Simulation summary

HSE06 gives ScB3O6 [Ibam] a calculated least direct gap of 5.83 eV, a density of 3.24 g/cm³ and an energy above competing phases of 72 meV/atom.
HSE06 predicts that La3BiSe6 [Cmc21] has a calculated least direct gap of 2.04 eV and a calculated band gap with spin-orbit coupling of 1.70 eV.
Experiment gives GaAl2N3 (alloy, P63mc) a band gap of 4.87 eV (film, optical transmittance and reflectance). HSE06 predicts that GaAl2N3 [Cmc21] has a calculated least direct gap of 4.80 eV, a density of 4.29 g/cm³ and an energy above competing phases of 2 meV/atom.
HSE06 gives double perovskite Ca2ScSbO6 a calculated least direct gap of 5.94 eV and a calculated band gap with spin-orbit coupling of 5.76 eV.
HSE06 gives Ag2InAlTe2Se2 [C2] a calculated least direct gap of 1.50 eV and a calculated band gap with spin-orbit coupling of 1.33 eV.
HSE06 predicts that In3AsTe3 [Cm] has a calculated least direct gap of 0.44 eV and a calculated band gap with spin-orbit coupling of 0.35 eV.
HSE06 predicts that Na3SnO3(NH2) [P-1] has a calculated least direct gap of 3.96 eV.
HSE06 predicts that Bi5CuS8 [C2/m] has a calculated least direct gap of 0.49 eV and a calculated band gap with spin-orbit coupling of 0.19 eV.
r2SCAN+U gives Mn3Cr(PO4)4 [Pm] a calculated least direct gap of 1.32 eV.
HSE06 gives Sr5CaO6 [C2/m] a calculated least direct gap of 4.95 eV and a calculated band gap with spin-orbit coupling of 4.82 eV.
HSE06 gives K3Ta(O2)4 [I-42m] a calculated least direct gap of 5.60 eV.
HSE06 predicts that KCdI3 [C2/c] has a calculated least direct gap of 3.57 eV, a density of 3.62 g/cm³ and an energy above competing phases of 11 meV/atom.